Simulation summary

Task: estimate the HSE06+D3 result for KB6 [Pm-3m].
Answer: computed E_gap 0.00 eV

Q: What does B3LYP give for α-AlTi3C2?
A: The cell volume per atom is 12.8 Å³ per atom.

Q: What does B3LYP give for FeV2O4 [Fd-3m]?
A: The elastic modulus C33 is 232 GPa, the elastic modulus C44 is 84.8 GPa and the elastic modulus C66 is 84.8 GPa.

Task: estimate the DFT-PBEsol result for OsO2 [P4_2/mnm].
Answer: local spin moment on Os 0.00 μ_B

Task: estimate the r2SCAN0 result for EuK2SiSe5 [P2_1/c].
Answer: net spin moment 0.78 μB per atom

Task: estimate the vdW-DF3-opt2 result for orpiment (As2S3) [P21/c].
Answer: longitudinal velocity of sound 3.44 km/s, transverse sound speed c_T 2.07 km/s and θ_Debye 226 K
In experiments on As2S3 (amorphous), the longitudinal speed of sound is 2.6 km/s (298 K), the transverse speed of sound is 1.49 km/s (290 K) and the Debye temperature is 165 K (low-temperature limit).

Q: What does DFT-PBEsol give for antifluorite Rb2O [Fm-3m]?
A: The formation energy is -0.97 eV/atom.
Experiment gives it a formation enthalpy of -1.14 eV/atom (antifluorite, 298 K).

Q: What does MS2 give for Ta2K3AsSe11 [Cc]?
A: The cell volume per atom is 28.6 Å³ per atom.
Experimentally, Ta2K3AsSe11 (Cc) has a volume of 27.78 Å³/atom (diffraction).

Task: estimate the revPBE+D3 result for wurtzite-stannite CdLi2GeS4.
Answer: formation energy -0.91 eV/atom

Q: What does DFT-HSE06 give for scheelite-type WPbO4?
A: The ion-clamped dielectric constant is 4.25.
Experiment gives it an electronic permittivity of 4.3 (single crystal, in the basal plane, 293 K, infrared reflectivity oscillator fit).

Q: What does DFT-r2SCAN give for hcp Sc?
A: The Young's modulus of a randomly oriented polycrystal is 91.7 GPa, the Poisson's ratio (polycrystalline average) is 0.232, the elastic modulus C12 is 43.2 GPa, the elastic modulus C13 is 21.2 GPa, the elastic modulus C33 is 123 GPa and the elastic modulus C44 is 35.4 GPa.
As measured, it has a Young's modulus of 75.2 GPa (α, hcp, 300 K), a Poisson's ratio of 0.279 (polycrystal, 295 K), a C12 of 45.7 GPa (hcp, single crystal, 298 K), a C13 of 29.4 GPa (single crystal), a C33 of 105.1 GPa (α, close-packed hexagonal, single crystal, 300 K) and a C44 of 27.7 GPa (single crystal).

Task: estimate the PBE+D3 result for Nb4AlC3 [P63/mmc].
Answer: formation energy -0.60 eV/atom

Task: estimate the rev-vdW-DF2 result for 1T-PtS2 (remark: without LO-TO splitting).
Answer: maximum zone-center phonon frequency (no LO-TO splitting) 326 1/cm
Experimentally, PtS2 (P-3m1) has a highest zone-centre phonon of 343 cm⁻¹ (film, Raman).

Task: estimate the DFT-HSE06 result for rhombohedral AlLaO3 [R-3c].
Answer: bulk modulus B 200 GPa
Measurements on AlLaO3 (R-3c) find a bulk modulus of 190 GPa.

Q: What does DFT (LDA) give for GaTi2 [P6_3/mmc]?
A: The cell parameter a is 4.430 angstrom and the c lattice constant is 5.308 angstrom.
As measured, it has a = 4.51, c = 5.5 Å (Ni2In type, approximate composition, X-ray diffraction).

Task: estimate the DFT-PBEsol result for MgCu2-type Al2Gd.
Answer: bulk modulus B 81 GPa
Experimentally, Al2Gd (Fd-3m) has a bulk modulus of 75.3 GPa.